Computed values

## alpha-zirconium monosilicide in Pnma
r2SCAN results
mean energy of a set of vacancies: 2.49 eV

## NaNi18CuIn41 in P1
r2SCAN results
volume: 19.2 Å³ per atom

## PdCO3 in P-3m1
r2SCAN+rVV10 results
calculated least direct gap: 0.64 eV
calculated band gap with spin-orbit coupling: 0.60 eV

## H2Si4C4O in R-3m
HSE06 results
calculated least direct gap: 5.41 eV

## Ca-Sc-Pt compound Ca2Sc8Pt9 in R-3m
r2SCAN results
formation energy: -1.23 eV per atom

## WN2 (tungsten dinitride) in P6422
r2SCANh results
volume: 20.6 Å³ per atom
experiment: WN2 (R-3m): volume 13.18 Å³/atom (diffraction)

## Ti4SiN3 in P63/mmc, (20-23) facet
r2SCAN results
surface energy: 1.98 J/m²

## lead aluminum niobium oxide (Pb2AlNbO6) in Fm-3m, (02-21) facet
r2SCAN results
surface energy: 1.00 J/m²

## Hg3ZnS4 in P-43m
HSE06 results
calculated least direct gap: 1.04 eV

## cadmium sulfide (CdS2) in Pnnm
r2SCAN+rVV10 results
calculated band gap: 1.06 eV

## technetium gallium silicide (Tc2Ga3Si) in P4mm
r2SCAN results
volume: 14.0 Å³ per atom

## sodium gallium selenide (NaGaSe2) in I4/mcm
r2SCAN results
volume: 23.2 Å³ per atom